Relaxed structures from a DFT study of interstitial Ta in Al2O3 (R-3c)

They can include metastable forms and reference structures, such as a clean host or a free molecule. Learned potentials proposed many of the starting structures, and made any amorphous part.

A periodic cell (Al32O48Ta, charge +3), relaxed in r2SCAN with forces of up to 0.34 eV/Å left:
81
Lattice="-4.7595 -8.2436 0 -9.5189 0 0 -4.7595 -2.7479 -8.6638" pbc="T T T"
Al -14.273 -10.944 -8.646
Ta -14.332 -8.106 -8.454
Al -9.52 -8.167 -8.42
Al -11.949 -4.109 -8.396
Al -7.073 -4.105 -8.401
O -8.59 -9.567 -7.596
O -16.052 -8.325 -7.569
O -11.197 -8.31 -7.593
O -8.794 -6.665 -7.582
O -13.445 -6.472 -7.575
O -10.942 -5.411 -7.585
O -6.202 -5.443 -7.574
O -13.565 -4.098 -7.591
O -8.801 -4.064 -7.587
O -11.042 -2.635 -7.586
O -6.417 -2.581 -7.601
O -13.379 -9.78 -7.504
Al -11.89 -6.796 -6.729
Al -7.162 -6.755 -6.705
Al -4.773 -2.674 -6.745
Al -9.512 -2.707 -6.34
Al -11.9 -9.568 -6.233
Al -16.697 -9.544 -6.216
Al -14.26 -5.398 -6.23
Al -9.544 -5.445 -6.241
O -10.242 -9.678 -5.462
O -12.66 -8.072 -5.453
O -15.055 -9.659 -5.351
O -7.876 -8.038 -5.444
O -15.209 -6.798 -5.436
O -10.465 -6.807 -5.45
O -12.618 -5.524 -5.385
O -7.884 -5.509 -5.431
O -5.493 -3.93 -5.413
O -12.813 -2.692 -5.438
O -10.234 -3.989 -5.32
O -8.043 -2.663 -5.297
Al -9.535 -8.18 -4.746
Al -14.292 -8.155 -4.579
Al -11.92 -4.052 -4.551
Al -7.117 -4.063 -4.553
Al -11.926 -6.794 -4.11
Al -7.14 -6.789 -4.097
Al -4.761 -2.694 -4.11
Al -9.522 -2.681 -3.896
O -11.014 -8.225 -3.347
O -13.554 -6.919 -3.255
O -8.828 -6.877 -3.319
O -6.408 -5.311 -3.258
O -11.206 -2.783 -3.251
O -4 -1.192 -3.33
O -6.254 -8.151 -3.231
O -11.181 -5.34 -3.207
O -8.561 -4.052 -3.207
O -3.841 -4.04 -3.242
O -6.38 -2.775 -3.219
O -8.821 -1.175 -3.213
Al -9.533 -5.389 -2.471
Al -4.755 -5.427 -2.433
Al -7.173 -1.311 -2.432
Al -2.378 -1.311 -2.428
Al -9.545 -8.197 -2.301
Al -14.286 -8.164 -1.945
Al -11.921 -4.019 -1.936
Al -7.109 -4.043 -1.937
O -10.24 -3.939 -1.202
O -12.623 -8.325 -1.085
O -8.003 -8.232 -1.059
O -10.305 -6.985 -1.111
O -5.443 -6.688 -1.092
O -8.016 -5.487 -1.112
O -12.819 -5.4 -1.086
O -5.494 -4.189 -1.08
O -7.824 -2.544 -1.087
O -3.123 -2.529 -1.067
O -5.566 -1.26 -1.058
O -10.486 -1.24 -1.08
Al -12.032 -6.818 -0.3
Al -7.016 -6.813 -0.253
Al -4.758 -2.763 -0.257
Al -9.502 -2.592 -0.243

A periodic cell (Al76O114Ta, charge +3), relaxed in r2SCAN with forces of up to 0.15 eV/Å left:
191
Lattice="7.1392 9.6176 4.3319 11.8987 -1.3739 -4.3319 -4.7595 10.9915 -4.3319" pbc="T T T"
O 7.881 8.116 -7.577
O 5.533 9.721 -7.642
O 8.034 10.999 -7.554
Al 7.175 9.574 -6.772
Al 4.745 10.971 -6.627
Al 7.149 6.855 -6.258
Al 9.54 10.991 -6.268
O 8.794 4.241 -5.407
O 6.21 5.506 -5.409
O 10.978 5.504 -5.42
O 4.026 6.742 -5.412
O 8.797 6.771 -5.42
O 1.687 8.357 -5.404
O 6.422 8.376 -5.4
O 11.178 8.358 -5.411
O 3.965 9.645 -5.378
O 8.575 9.636 -5.413
O 1.658 10.825 -5.411
O 6.289 10.935 -5.377
O 11.183 10.877 -5.417
O 3.977 12.174 -5.424
O 8.82 12.468 -5.421
O 6.244 13.692 -5.449
O 10.974 13.742 -5.406
O 8.785 14.996 -5.397
Al 7.14 4.139 -4.587
Al 11.908 4.135 -4.59
Al 4.783 8.138 -4.576
Al -0.012 8.242 -4.562
Al 9.544 8.236 -4.572
Al 2.244 12.336 -4.616
Al 7.26 12.368 -4.569
Al 11.886 12.372 -4.555
Al 9.513 16.493 -4.567
Al 4.77 10.954 -4.308
Al 11.919 1.392 -4.106
Al 4.758 5.469 -4.084
Al 9.518 5.519 -4.1
Al 2.326 9.535 -4.068
Al -2.37 9.613 -4.091
Al 7.226 9.569 -4.073
Al 11.896 9.623 -4.078
Ta 4.701 13.804 -4.115
Al 9.541 13.756 -4.081
Al 11.907 17.835 -4.105
O 8.033 -0.049 -3.331
O 10.225 1.299 -3.307
O 10.469 4.151 -3.265
O 7.85 5.405 -3.284
O 10.243 9.512 -3.256
O 5.487 9.596 -3.257
O 3.241 11.014 -3.253
O 7.884 11.091 -3.26
O 0.932 12.316 -3.253
O 7.835 13.606 -3.252
O 7.871 2.839 -3.229
O 12.632 2.867 -3.244
O 5.687 4.12 -3.245
O 3.117 5.385 -3.241
O 12.636 5.394 -3.25
O 0.744 6.988 -3.248
O 5.497 7.001 -3.245
O 10.249 6.989 -3.25
O 3.33 8.236 -3.243
O 8.072 8.234 -3.243
O 12.82 8.248 -3.247
O -1.449 8.251 -3.241
O 0.73 9.504 -3.236
O -1.661 11.103 -3.236
O 12.624 11.109 -3.25
O 5.66 12.136 -3.166
O 10.437 12.373 -3.242
O -1.649 13.621 -3.244
O 2.995 13.576 -3.213
O 12.623 13.631 -3.236
O 10.25 15.23 -3.242
O 15.013 15.223 -3.246
O 5.587 15.421 -3.237
O 8.086 16.506 -3.232
O 12.828 16.493 -3.232
O 10.275 17.769 -3.225
Al 9.525 2.831 -2.507
Al 4.758 2.746 -2.405
Al 14.284 2.748 -2.407
Al 2.373 6.849 -2.391
Al -2.371 6.88 -2.411
Al 7.156 6.874 -2.392
Al 11.896 6.879 -2.407
Al -0.019 10.97 -2.39
Al 9.543 10.993 -2.393
Al 14.262 11.013 -2.408
Al 7.161 15.135 -2.377
Al 11.903 15.111 -2.402
Al 2.348 15.172 -2.359
Al 9.464 19.216 -2.447
Al 7.121 4.163 -1.955
Al 11.933 4.159 -1.951
Al 4.771 10.957 -1.999
Al 4.737 -0.004 -1.934
Al 2.391 4.121 -1.916
Al 0.007 8.237 -1.916
Al 4.74 8.185 -1.881
Al 14.257 8.241 -1.909
Al 9.528 8.262 -1.92
Al 7.172 12.351 -1.875
Al 11.896 12.374 -1.914
Al 16.671 12.394 -1.922
Al -0.014 16.489 -1.912
Al 4.782 16.527 -1.917
Al 9.527 16.474 -1.93
Al 2.322 12.387 -1.849
O 8.8 4.22 -1.206
O 4.05 1.484 -1.066
O 1.468 2.748 -1.072
O 6.235 2.76 -1.084
O -0.714 4.018 -1.082
O 4.04 4.004 -1.074
O 1.657 5.603 -1.079
O 6.401 5.626 -1.086
O 11.187 5.625 -1.09
O 15.925 5.604 -1.069
O 3.83 6.846 -1.071
O 8.583 6.926 -1.073
O 13.36 6.877 -1.068
O 1.661 8.129 -1.083
O 11.174 8.142 -1.091
O 15.926 8.116 -1.105
O 6.396 8.16 -1.09
O 8.793 9.744 -1.082
O 13.539 9.742 -1.084
O 1.48 10.974 -1.084
O 10.981 11 -1.077
O 15.728 11.01 -1.107
O 8.803 12.257 -1.077
O 13.551 12.263 -1.076
O 6.395 13.836 -1.101
O 1.635 13.87 -1.065
O 11.171 13.851 -1.072
O 3.839 15.115 -1.109
O 8.598 15.108 -1.084
O 1.641 16.382 -1.068
O 6.424 16.388 -1.053
O 4.036 17.982 -1.077
O 6.224 19.241 -1.071
O 4.044 9.675 -0.995
O 6.241 10.999 -0.964
O 3.989 12.254 -1.014
Al 16.657 9.619 -0.423
Al 2.388 1.373 -0.24
Al 4.761 5.487 -0.226
Al 9.537 5.596 -0.241
Al 2.363 9.593 -0.204
Al 7.171 9.599 -0.2
Al 11.889 9.621 -0.246
Al 9.525 13.742 -0.23
Al 4.758 13.768 -0.228
Al 2.39 17.858 -0.237
Al 7.133 6.871 0.248
Al 11.901 6.875 0.241
Al 14.254 10.998 0.219
Al 4.743 2.759 0.251
Al 2.384 6.862 0.252
Al 9.525 11.001 0.253
Al 2.372 15.119 0.266
Al 7.147 15.122 0.253
Al 4.772 10.987 0.453
O 5.488 4.226 1.095
O 3.304 5.491 1.094
O 8.065 5.495 1.079
O 5.486 6.751 1.088
O 10.247 6.834 1.076
O 3.099 8.346 1.098
O 7.862 8.356 1.094
O 12.609 8.359 1.083
O 5.692 9.599 1.136
O 10.443 9.636 1.092
O 3.097 10.879 1.121
O 7.884 10.873 1.103
O 12.637 10.876 1.1
O 5.498 12.498 1.119
O 10.253 12.483 1.093
O 8.067 13.744 1.082
O 3.305 13.754 1.086
O 5.492 15.008 1.08
Al 4.751 8.217 1.932
Al 9.517 8.269 1.929
Al 7.17 12.373 1.926
Al 7.152 9.599 2.427
O 6.428 11.11 3.232
O 6.217 8.228 3.26
O 8.795 9.509 3.265

A periodic cell (Al32O48Ta, charge +4, net moment 1 μB), relaxed in DD-RSH-CAM with forces of up to 0.38 eV/Å left:
81
Lattice="-4.7595 -8.2436 0 -9.5189 0 0 -4.7595 -2.7479 -8.6638" pbc="T T T"
Al -9.547 -2.781 -8.644
Al -9.54 -8.208 -8.425
Al -11.977 -4.141 -8.386
Al -7.106 -4.137 -8.394
Ta -14.237 -8.081 -8.323
O -8.618 -9.608 -7.588
O -16.057 -8.379 -7.552
O -11.248 -8.35 -7.601
O -8.822 -6.697 -7.582
O -6.201 -5.49 -7.595
O -10.961 -5.449 -7.588
O -13.597 -4.174 -7.585
O -8.823 -4.099 -7.588
O -11.062 -2.689 -7.593
O -6.453 -2.603 -7.603
O -13.488 -9.81 -7.527
O -13.464 -6.586 -7.543
Al -11.846 -6.816 -6.689
Al -7.185 -6.81 -6.718
Al -4.788 -2.709 -6.743
Al -9.555 -2.74 -6.331
Al -16.718 -9.561 -6.202
Al -11.895 -9.616 -6.224
Al -9.544 -5.472 -6.238
Al -14.289 -5.414 -6.195
O -10.253 -9.706 -5.456
O -12.675 -8.118 -5.469
O -7.891 -8.062 -5.436
O -15.216 -6.838 -5.444
O -10.471 -6.84 -5.446
O -12.628 -5.572 -5.39
O -7.883 -5.545 -5.443
O -5.51 -3.951 -5.411
O -12.825 -2.724 -5.432
O -15.072 -9.696 -5.333
O -10.249 -4.023 -5.318
O -8.068 -2.691 -5.314
Al -9.541 -8.213 -4.744
Al -14.302 -8.189 -4.561
Al -7.138 -4.088 -4.558
Al -11.929 -4.088 -4.548
Al -11.939 -6.818 -4.083
Al -7.143 -6.819 -4.101
Al -4.775 -2.723 -4.101
Al -9.536 -2.697 -3.896
O -11.015 -8.228 -3.318
O -13.571 -6.951 -3.256
O -8.831 -6.907 -3.323
O -6.422 -5.332 -3.269
O -4.018 -1.215 -3.326
O -6.262 -8.186 -3.227
O -11.184 -5.371 -3.209
O -8.573 -4.059 -3.213
O -3.844 -4.077 -3.244
O -11.198 -2.838 -3.209
O -6.401 -2.795 -3.212
O -8.828 -1.199 -3.203
Al -9.507 -5.416 -2.511
Al -4.773 -5.456 -2.434
Al -2.396 -1.355 -2.437
Al -7.182 -1.324 -2.424
Al -9.537 -8.202 -2.295
Al -14.292 -8.186 -1.944
Al -11.946 -4.079 -1.928
Al -7.119 -4.069 -1.946
O -12.625 -8.344 -1.071
O -8.036 -8.26 -1.052
O -5.461 -6.72 -1.097
O -8.041 -5.514 -1.139
O -12.845 -5.445 -1.079
O -10.256 -4.16 -1.128
O -5.509 -4.222 -1.082
O -7.863 -2.58 -1.072
O -3.13 -2.57 -1.064
O -10.513 -1.284 -1.089
O -5.581 -1.265 -1.061
O -10.256 -6.88 -1.02
Al -12.04 -6.833 -0.254
Al -7.035 -6.844 -0.289
Al -4.769 -2.804 -0.258
Al -9.547 -2.582 -0.279
